Q: What does the learned potential PET-OMATPES, at its own relaxed structure and not DFT's give for V3CrO5F (No. 1)?
A: The volume V after geometry optimisation with a machine-learned force field is 10.37 Å3/atom, the MLIP formation energy (MLIP-relaxed structures) is -2.576 eV/atom and the ML-potential decomposition energy (negative if stable, all structures relaxed with the same potential) is 24 meV per atom.

Q: What does the learned potential PET-MAD, at its own relaxed structure and not DFT's give for ZrCuBa2O5 (No. 123)?
A: The volume V after geometry optimisation with a machine-learned force field is 15.18 Å3/atom, the MLIP formation energy (MLIP-relaxed structures) is -2.765 eV/atom and the ML-potential decomposition energy (negative if stable, all structures relaxed with the same potential) is 72 meV per atom.

Task: estimate the the learned potential PET-MAD, at its own relaxed structure and not DFT's result for Be2PtK3As3 (No. 189).
Answer: volume V after geometry optimisation with a machine-learned force field 23.79 Å3/atom, MLIP formation energy (MLIP-relaxed structures) -0.450 eV/atom and ML-potential decomposition energy (negative if stable, all structures relaxed with the same potential) 175 meV per atom

In the lab, SrSiN2 (P21/c) shows a volume of 13.71 Å³/atom (150 K, diffraction).
Q: What does the learned potential PET-MAD, at its own relaxed structure and not DFT's give for SrSiN2 (No. 122)?
A: The volume V after geometry optimisation with a machine-learned force field is 13.09 Å3/atom, the MLIP formation energy (MLIP-relaxed structures) is -1.336 eV/atom and the ML-potential decomposition energy (negative if stable, all structures relaxed with the same potential) is 53 meV per atom.

Q: What does the learned potential PET-OMATPES, at its own relaxed structure and not DFT's give for Bi2GdNa2K (No. 164)?
A: The volume V after geometry optimisation with a machine-learned force field is 32.41 Å3/atom, the MLIP formation energy (MLIP-relaxed structures) is -0.640 eV/atom and the ML-potential decomposition energy (negative if stable, all structures relaxed with the same potential) is 84 meV per atom.

Q: What does the learned potential PET-OMATPES, at its own relaxed structure and not DFT's give for CdNiMg4 (No. 216)?
A: The volume V after geometry optimisation with a machine-learned force field is 19.31 Å3/atom, the MLIP formation energy (MLIP-relaxed structures) is -0.075 eV/atom and the ML-potential decomposition energy (negative if stable, all structures relaxed with the same potential) is 31 meV per atom.

Task: estimate the the learned potential PET-MAD, at its own relaxed structure and not DFT's result for LaLi3Ge2 (No. 38).
Answer: volume V after geometry optimisation with a machine-learned force field 20.77 Å3/atom, MLIP formation energy (MLIP-relaxed structures) -0.476 eV/atom and ML-potential decomposition energy (negative if stable, all structures relaxed with the same potential) 147 meV per atom

Task: estimate the the learned potential PET-MAD, at its own relaxed structure and not DFT's result for CaO7H12 (No. 1).
Answer: volume V after geometry optimisation with a machine-learned force field 8.78 Å3/atom, MLIP formation energy (MLIP-relaxed structures) -1.261 eV/atom and ML-potential decomposition energy (negative if stable, all structures relaxed with the same potential) 29 meV per atom

Task: estimate the the learned potential PET-MAD, at its own relaxed structure and not DFT's result for LaHfN3 (Amm2).
Answer: volume V after geometry optimisation with a machine-learned force field 13.80 Å3/atom, MLIP formation energy (MLIP-relaxed structures) -1.340 eV/atom and ML-potential decomposition energy (negative if stable, all structures relaxed with the same potential) 207 meV per atom

Q: What does the learned potential PET-OMATPES, at its own relaxed structure and not DFT's give for CrBN3 (No. 186)?
A: The volume V after geometry optimisation with a machine-learned force field is 7.04 Å3/atom, the MLIP formation energy (MLIP-relaxed structures) is -0.623 eV/atom and the ML-potential decomposition energy (negative if stable, all structures relaxed with the same potential) is 268 meV per atom.

In experiments on V2ThO7 (Pna21), the volume is 14.23 Å³/atom (293 K, diffraction).
Task: estimate the the learned potential PET-OMATPES, at its own relaxed structure and not DFT's result for V2ThO7 (No. 139).
Answer: volume V after geometry optimisation with a machine-learned force field 12.01 Å3/atom, MLIP formation energy (MLIP-relaxed structures) -2.856 eV/atom and ML-potential decomposition energy (negative if stable, all structures relaxed with the same potential) 123 meV per atom

Task: estimate the the learned potential PET-MAD, at its own relaxed structure and not DFT's result for RbGa4As2 (I4/mmm).
Answer: volume V after geometry optimisation with a machine-learned force field 25.47 Å3/atom, MLIP formation energy (MLIP-relaxed structures) -0.304 eV/atom and ML-potential decomposition energy (negative if stable, all structures relaxed with the same potential) 82 meV per atom

Q: What does the learned potential PET-MAD, at its own relaxed structure and not DFT's give for Ta7WBTe (Cmcm)?
A: The volume V after geometry optimisation with a machine-learned force field is 17.45 Å3/atom, the MLIP formation energy (MLIP-relaxed structures) is -0.241 eV/atom and the ML-potential decomposition energy (negative if stable, all structures relaxed with the same potential) is 50 meV per atom.

Q: What does the learned potential PET-OMATPES, at its own relaxed structure and not DFT's give for CoTl2I3F (No. 8)?
A: The volume V after geometry optimisation with a machine-learned force field is 40.48 Å3/atom, the MLIP formation energy (MLIP-relaxed structures) is -0.911 eV/atom and the ML-potential decomposition energy (negative if stable, all structures relaxed with the same potential) is 89 meV per atom.

Q: What does the learned potential PET-MAD, at its own relaxed structure and not DFT's give for BeBaAsH (No. 156)?
A: The volume V after geometry optimisation with a machine-learned force field is 18.44 Å3/atom, the MLIP formation energy (MLIP-relaxed structures) is -0.841 eV/atom and the ML-potential decomposition energy (negative if stable, all structures relaxed with the same potential) is -33 meV per atom.

Task: estimate the the learned potential PET-OMATPES, at its own relaxed structure and not DFT's result for Ni6Co2YCa3 (No. 160).
Answer: volume V after geometry optimisation with a machine-learned force field 15.34 Å3/atom, MLIP formation energy (MLIP-relaxed structures) -0.114 eV/atom and ML-potential decomposition energy (negative if stable, all structures relaxed with the same potential) 66 meV per atom

Q: What does the learned potential PET-MAD, at its own relaxed structure and not DFT's give for NaSb4F13 (No. 1)?
A: The volume V after geometry optimisation with a machine-learned force field is 15.64 Å3/atom, the MLIP formation energy (MLIP-relaxed structures) is -2.481 eV/atom and the ML-potential decomposition energy (negative if stable, all structures relaxed with the same potential) is 76 meV per atom.

Q: What does the learned potential PET-MAD, at its own relaxed structure and not DFT's give for BaNaF3 (No. 167)?
A: The volume V after geometry optimisation with a machine-learned force field is 15.40 Å3/atom, the MLIP formation energy (MLIP-relaxed structures) is -3.667 eV/atom and the ML-potential decomposition energy (negative if stable, all structures relaxed with the same potential) is 48 meV per atom.

Q: What does the learned potential PET-OMATPES, at its own relaxed structure and not DFT's give for Ga2Ni5Y6Lu6 (No. 44)?
A: The volume V after geometry optimisation with a machine-learned force field is 23.09 Å3/atom, the MLIP formation energy (MLIP-relaxed structures) is -0.388 eV/atom and the ML-potential decomposition energy (negative if stable, all structures relaxed with the same potential) is 53 meV per atom.

Task: estimate the the learned potential PET-OMATPES, at its own relaxed structure and not DFT's result for MnBe2Sr2N5 (No. 113).
Answer: volume V after geometry optimisation with a machine-learned force field 13.95 Å3/atom, MLIP formation energy (MLIP-relaxed structures) -0.656 eV/atom and ML-potential decomposition energy (negative if stable, all structures relaxed with the same potential) 306 meV per atom

Task: estimate the the learned potential PET-OMATPES, at its own relaxed structure and not DFT's result for CoLa2O5H (No. 2).
Answer: volume V after geometry optimisation with a machine-learned force field 12.09 Å3/atom, MLIP formation energy (MLIP-relaxed structures) -2.564 eV/atom and ML-potential decomposition energy (negative if stable, all structures relaxed with the same potential) 89 meV per atom

Q: What does the learned potential PET-OMATPES, at its own relaxed structure and not DFT's give for Rh2PtNiO6 (No. 146)?
A: The volume V after geometry optimisation with a machine-learned force field is 10.53 Å3/atom, the MLIP formation energy (MLIP-relaxed structures) is -0.834 eV/atom and the ML-potential decomposition energy (negative if stable, all structures relaxed with the same potential) is 86 meV per atom.

Q: What does the learned potential PET-OMat, at its own relaxed structure and not DFT's give for Sn2CuTm5 (No. 140)?
A: The volume V after geometry optimisation with a machine-learned force field is 25.83 Å3/atom, the MLIP formation energy (MLIP-relaxed structures) is -0.490 eV/atom and the ML-potential decomposition energy (negative if stable, all structures relaxed with the same potential) is 55 meV per atom.

Task: estimate the the learned potential PET-MAD, at its own relaxed structure and not DFT's result for Al3TlTe5 (No. 36).
Answer: volume V after geometry optimisation with a machine-learned force field 36.54 Å3/atom, MLIP formation energy (MLIP-relaxed structures) -0.558 eV/atom and ML-potential decomposition energy (negative if stable, all structures relaxed with the same potential) 23 meV per atom